Calculated properties

Crystal & Symmetry & System & measured & Functional & Remark & Result \\
\hline
phenacite-type Ge₃N₄ & - & - & - & HSE06 & - & computed band gap 3.6 eV \\
paraelectric LiTaO₃ & - & at 4 GPa & - & PBEsol & doubtful & hole mass (harmonic mean over directions) 0.737 m_e \\
ordered MgS₀.₅Te₀.₅ & No. 156 & -2% biaxial strain in the (11-20) plane & - & PBE & - & energy relative to the unstrained cell 4.236 meV/atom; mean in-plane stress, positive in tension -1.118 GPa \\
Ag-In-Sn compound Ag₆InSn & No. 123 & +3% biaxial strain in the (001) plane & - & PET-OMat-S (machine-learned potential) & - & volume 19 Å³ per atom \\
HfZr2SiO8 & Pm & - & - & GW (G0W0@PBE) & - & computed smallest direct gap 4.547 eV \\
MgCd2ZnSe4 & Amm2 & -3.6% uniaxial strain along [100] & - & PBEsol & - & longest distance from Cd to its first shell of neighbours 2.643 Å; mean transverse strain 1.211 % \\
hafnium zirconium titanium oxide HfZr₂TiO₈ & No. 21 & +3.6% biaxial strain in the (001) plane, other dimensions held & - & PW91 & - & energy relative to the unstrained cell 38.03 meV/atom; mean in-plane stress, positive in tension 11.48 GPa \\
Hf1 N8 Si5 & No. 216 & - & - & GLLB-SC & - & hole mass (harmonic mean over directions) 1.490 m_e \\
wurtzite BP & - & - & BP (F-43m): volume = 11.77 Å³/atom (diffraction) & revPBE+D3(BJ) & - & volume 11 Å³ per atom \\
AuPtAl4 & Cccm & - & - & PET-OMat-S (machine-learned potential) & - & lowest optical phonon at the zone centre (negative if imaginary) 31.24 cm⁻¹ \\
ZrNb5CN5 & P4mm & - & - & r2SCAN & - & density of states within about 0.4 eV of the Fermi level 0.430 states/eV per atom \\
As1 Ga3 P2 & No. 156 & - & - & PET-MAD-S 1.6 (machine-learned potential) & - & formation energy -0.5 eV per atom \\
alpha-cristobalite GeO₂ & - & - & GeO2 (P42/mnm): volume = 9.26 Å³/atom (diffraction) & PBEsol & - & volume 15 Å³ per atom \\
Mo-Co-Al compound MoCo₂Al & No. 123 & on the lattice of TiCo2Al & - & PBE & - & density of states within about 0.2 eV of the Fermi level 0.665 states/eV per atom; mean Fermi velocity 2.670 10⁵ m/s; spin polarisation near the Fermi level 73.40 %; largest spin moment on one atom 1.167 μB \\
potassium barium iodide KBaI₃ & No. 148 & - & - & WC & - & formation energy -2.0 eV per atom \\
orthorhombic CsSnBr₃ & No. 62 & - & - & r2SCAN & - & electron effective mass 0.64 electron masses \\
ruthenium cobalt nickel silicide Ru₂Co₂NiSi₁₀ & No. 160 & +1% biaxial strain in the (0001) plane & - & r2SCAN & - & lattice constant a 3.811 Å; lattice constant c 48.88 Å; density 5.343 g/cm³; mean distance to the nearest neighbour 2.335 Å; shortest distance from Si to its first shell of neighbours 2.248 Å; longest distance from Si to its first shell of neighbours 2.728 Å \\
As1 Ga1 In1 N1 & No. 25 & - & - & PBEsol & - & lattice constant a 3.540 Å; lattice constant b 3.853 Å; lattice constant c 5.455 Å; density 6.103 g/cm³; mean distance to the nearest neighbour 2.176 Å; shortest distance from N to its first shell of neighbours 2.036 Å \\
Mn-Pt-Al compound MnPt₂Al & No. 225 & - & - & PBEsol & - & volume 14 Å³ per atom \\
Hf-Ag-Cd compound Hf₂AgCd & No. 99 & +3% biaxial strain in the (001) plane, other dimensions held & - & PW91 & - & computed band gap 0.0 eV \\
Ge4 S1 Se2 Te1 & No. 6 & -3% uniaxial strain along [010] & - & LDA & - & electron effective mass 0.42 electron masses \\
rock salt ZnO & - & -1.6% biaxial strain in the (001) plane & - & rigid-ion Morse (force field) & - & energy relative to the unstrained cell 5.605 meV/atom; mean in-plane stress, positive in tension -6.489 GPa \\
Ga1 S3 Sb1 & No. 161 & at 0.5 GPa & - & PBEsol & - & hole mass (harmonic mean over directions) 0.440 m_e; elastic constant C11 89.09 GPa; elastic constant C12 76.17 GPa; elastic constant C13 29.81 GPa; elastic constant C33 66.07 GPa \\
Ti-In compound TiIn & No. 123 & on the lattice of TiAl & - & PBEsol & - & computed band gap 0.0 eV \\